- TlNa2Br3 (Immm): RS-DDH theoretical smallest direct gap 4.832 eV
- C14H8ClNO2 (P2_12_12_1): DFT-LDA theoretical smallest direct gap 1.738 eV
- TiCuSrH6 (F-43m): r²SCAN theoretical band gap 0.00 eV
- VSnPtS6 (P3m1): r2SCAN+rVV10 lattice constant a 3.520 Å, lattice constant c 16.69 Å, density 5.164 g/cm³, mean distance to the nearest neighbour 2.445 Å
- SnS2, sheet, +1% biaxial strain in its plane: SCAN electron affinity 5.24 eV
- PdTl2F3Cl (Amm2): r²SCAN formation energy -1.55 eV/atom
- AgUSi (P6_3/mmc): GGA-PBEsol magnetic moment 0.77 μB/atom
- ordered InP0.4As0.4Sb0.2 (C2): r2SCAN+rVV10 theoretical smallest direct gap 0.347 eV
- SnHfS4 (P-3m1): r2SCAN+D3(BJ) electron effective mass 0.65 m_e
- W2NbSe4Te2 (P3m1): mBEEF (remark: doubtful: it includes the strain energy of another functional's geometry) formation energy -0.41 eV/atom
- In2B4P3Sb3 (P3m1): GGA-PBEsol volume 18.5 Å³/atom
- D022 Pd3Nb: PET-OMAD-S (machine-learned potential) volume 15.0 Å³/atom [experiment: volume = 15.01 Å³/atom (diffraction)]
- MoTi2Se2Te4 (P3m1): GGA-PBEsol (remark: doubtful: it includes the strain energy of another functional's geometry) formation energy -0.63 eV/atom
- Zr3Mo3Ge2Si (P-62m): r²SCAN density 7.890 g/cm³, mean distance to the nearest neighbour 2.654 Å, lattice constant a 7.147 Å, lattice constant c 3.496 Å, mean distance from the Mo site to its 12 nearest neighbours 2.912 Å
- InYSe2 (C2/c): r²SCAN density 5.714 g/cm³, mean distance to the nearest neighbour 3.052 Å, lattice constant a 15.87 Å, lattice constant b 3.627 Å, lattice constant c 7.302 Å, β of the conventional cell 90.01 °
- InAgSe2 (P4_2/m), -0.5% uniaxial strain along [100]: GGA-PBEsol (remark: doubtful) hole mass (harmonic mean over directions) 0.744 m_e
- Ba2AsVN4 (P4mm): SevenNet-l3i5 (machine-learned potential) lowest optical phonon at the zone centre (negative if imaginary) -263.5 cm⁻¹
- Al6PtCoRu4 (P4/mmm), -0.5% biaxial strain in the (001) plane: GGA-PBEsol volume 13.0 Å³/atom
- Au6TiY2 (P6/mmm): GGA-PBEsol spin polarisation near the Fermi level -0.51 %, largest spin moment on one atom 0.528 μB
- Ta5TiNb2 (Imm2): r²SCAN volume 17.9 Å³/atom
- BeCdSeTe (P-4m2): GGA-PBEsol formation energy -0.44 eV/atom
- In2Ni3AgZr2 (P-4m2), -1.5% uniaxial strain along [001]: SOGGA11 theoretical band gap 0.00 eV
- SnThS3 (P2_1/m): MS1 volume 25.4 Å³/atom
- HfH2S2 (C2/m): r²SCAN (remark: doubtful) hole mass (harmonic mean over directions) 0.402 m_e